Computed values

FeCo₄Ni₂ in R3m, no. 160, (112̄0) face, t_film = 6.1 Å by r²SCAN => work function φ 4.28 eV
inverse Heusler Fe₂CoGe by GGA-PBEsol => lattice parameter a 5.628 angstrom; vs experiment: a = 5.76 Å (polycrystal, 295 K, X-ray diffraction)